First-principles data

| compound | symmetry | system | functional | remark | highest-frequency Γ mode without LO–TO splitting [cm^-1] | measured |
|---|---|---|---|---|---|---|
| KRbAuBr₃F | Pm | - | HSE06 | without LO-TO splitting | 279 | - |
| Rb₂LiBi | Cmcm | biaxially strained by +1% in the (001) plane | vdW-DF-C09 | without LO-TO splitting | 420 | - |
| In₄BAs₅ | R3m | same cell size and shape as In₄BSb₅ | r2SCAN | without LO-TO splitting | 519 | - |
| BeZnGe₂N₄ | I4̄ | pressurized to 1.5 GPa | PBEsol | without LO-TO splitting | 753 | - |
| Na₂CdSnTe₄ | I4̄ | - | PBEsol | without LO-TO splitting | 185 | - |
| Hf₆Ga₂C | P4/mmm | same cell size and shape as Ti₆Ga₂C | MACE-MPA-0 (machine-learned potential) | without LO-TO splitting | 713 | - |
| AgAlO2 | P63/mmc | +2% biaxial strain in the (0001) plane | r2SCAN | without LO-TO splitting | 782 | unstrained AgAlO2 (3-layer polytype, R-3m): highest zone-centre phonon 711 cm⁻¹ (powder, Raman) |
| BaZn2Sb | P4mm | - | PBEsol | without LO-TO splitting | 160 | - |
| BaSnZnSb₂ | Cmc2₁ | - | r2SCAN | without LO-TO splitting | 152 | - |
| Al₂Se₅ | C2/m | -3% strain along [010], no Poisson relaxation | SevenNet-0+D3(BJ) (machine-learned potential) | without LO-TO splitting | 407 | - |
| full-Heusler TaFe₂Al | Fm3̄m | biaxially strained by +2.4% in the (110) plane | r2SCAN | without LO-TO splitting | 350 | - |
| MgHgSe₂ | P4̄m2 | - | PET-OMat-S (machine-learned potential) | without LO-TO splitting | 265 | - |
| SrSiF₆ (strontium hexafluorosilicate) | Fm3̄m | - | LDA | without LO-TO splitting | 724 | - |
| Mg2SnSiN4 | I-42m | at 20 GPa | PBEsol | without LO-TO splitting | 890 | - |
| NbMo₄Si | Amm2 | - | HISS | without LO-TO splitting | 337 | - |
| BeAg2GeTe3Se | P1 | - | PET-OMAD-S (machine-learned potential) | without LO-TO splitting | 464 | - |
| NiSe | R-3m | - | r²SCAN+rVV10 | without LO-TO splitting | 270 | - |
| SnGe₆C | P3m1 | - | r2SCAN | without LO-TO splitting | 595 | - |
| SnZnSe₂ | R3m | pressurized to 2 GPa | r²SCAN+D3(BJ) | without LO-TO splitting | 255 | - |
| ZrZnAl₂ | P4/mmm | - | PET-OMAD-S (machine-learned potential) | without LO-TO splitting | 318 | - |
| TlMgRhI₆ | P312 | - | PBEsol | without LO-TO splitting | 221 | - |
| CsKNaSb | P3̄m1 | - | MACE-MPA-0 (machine-learned potential) | without LO-TO splitting | 139 | - |
| TiOsTl₂ | F4̄3m | - | BEEF-vdW | without LO-TO splitting | 128 | - |
| RbNa₂Sc₃Se₆ | Cm | - | r2SCAN | without LO-TO splitting | 289 | - |
| Zn₂Al₂O₅ | Ima2 | - | r2SCAN | without LO-TO splitting | 824 | - |
| Ba₃PtO₄ | I4/mmm | biaxially strained by +0.5% in the (001) plane | BEEF-vdW | without LO-TO splitting | 569 | - |
| SrAg₅ | P6/mmm | - | CHGNet 0.3.0 (machine-learned potential) | without LO-TO splitting | 166 | - |
| BaScHg₂Al₂ | P3̄m1 | - | HSE06 | without LO-TO splitting | 273 | - |
| BiHAt₂ | P6₃/mmc | - | rVV10 | without LO-TO splitting | 723 | - |
| Bi₂S₂BrI | Pmm2 | - | MACE-MPA-0+D3(BJ) (machine-learned potential) | doubtful: it relaxed to a cell whose proportions differ from the given one's by over 8%; without LO-TO splitting | 222 | - |
| LaCu₂BiO₂Te₂ | P4mm | - | HSE06 | without LO-TO splitting | 407 | - |
| NbRuMo₄ | P3m1 | - | PET-MAD-S 1.6 (machine-learned potential) | without LO-TO splitting | 215 | - |